Simulation summary

With PBE, we obtain for 2H-GaAs a polycrystalline transverse sound velocity of 2.731 km s⁻¹ and a Debye characteristic temperature from elastic data of 311.2 K. Measurements on GaAs (F-43m) find a transverse speed of sound of 3.35 km/s (300 K) and a Debye temperature of 344 K (0 K).
Calculations on cubic As [Pm-3m, cubic] with PBE+D3(BJ) yield a ρ of 6.384 g/cm^3, a mean nearest-neighbour distance of 2.691 Å, a lattice parameter a of 2.691 Å and a shortest distance between arsenic and a neighbouring atom of 2.691 Å. In the lab, As (α, R-3m) shows a density of 5.727 g/cm³ (293 K).
Calculations on trigonal Zr2Si3C3Sn2 [P3m1, trigonal] with optB88-vdW yield a DOS within ~0.2 eV of EF of 0.546 states/eV per atom.
With PBE, we obtain for orthorhombic Ni2GeAs [Pmmn, orthorhombic] a V/N of 14.3 Å3/atom.
With PBEsol, we obtain for tetragonal Te3MoO12 [P4/m, tetragonal] a V/N of 13.0 Å3/atom.
With r2SCAN, we obtain for rhombohedral Sn3ZrS8 [R-3m, rhombohedral] ((0001) biaxial strain, ε = -0.75%) (remark: without LO-TO splitting) an ω_max(Γ) of 334 1/cm.
With vdW-DF2, we obtain for rhombohedral GeTiO3 [R-3, rhombohedral] ((0001) biaxial strain, ε = -3%) a V/N of 14.8 Å3/atom.
With PBEsol, we obtain for cubic SrTiO3 [Pm-3m] a theoretical VBM–CBM gap of 1.85 eV. Experimentally, it has a band gap of 3.2 eV (bulk).
With PBE, we obtain for rock-salt BaO (remark: without LO-TO splitting) an ω_max(Γ) of 73 1/cm. In the lab, it shows a highest zone-centre phonon of 146 cm⁻¹ (infrared TO mode).
With PBE, we obtain for trigonal ordered Cd0.5Zn0.5O [P3m1, trigonal] an enthalpy of formation of -1.15 eV/atom.
Calculations on rhombohedral Sc4YN5 [R-3m, rhombohedral] with PBEsol yield a wavenumber of the lowest-lying optical phonon at the Brillouin zone centre (negative if imaginary) of 115.8 1/cm.
Calculations on monoclinic Cd6TeS3Se2 [Cm, monoclinic] ((001) biaxial strain, ε = -0.5%) with MACE-MPA-0 (machine-learned potential) yield a strain-induced change in total energy of 0.252 meV per atom and a mean biaxial stress (tension positive) of -0.277 GPa.
With PBE, we obtain for zinc-blende Sn0.5Ge0.5 (+1% strain applied along the [111] axis) a V/N of 30.2 Å3/atom.
With MACE-MPA-0 (machine-learned potential), we obtain for orthorhombic ZnFe2B2 [Cmmm, orthorhombic] a V/N of 9.1 Å3/atom.
With PET-OMat-S (machine-learned potential), we obtain for tetragonal Fe3Ca2Ba2HgO8 [P4/mmm, tetragonal] a Hill-averaged shear modulus GH of 32.13 GPa, a Hill Young's modulus EH of 83.04 GPa, a C11 of 156.8 GPa, a C12 of 69.43 GPa, a C13 of 21.09 GPa and a C33 of 97.26 GPa.
Calculations on w-BN (-1.5% strain applied along the [0001] axis) with LDA yield a V/N of 5.7 Å3/atom. In the lab, unstrained BN (F-43m) shows a volume of 5.91 Å³/atom (diffraction).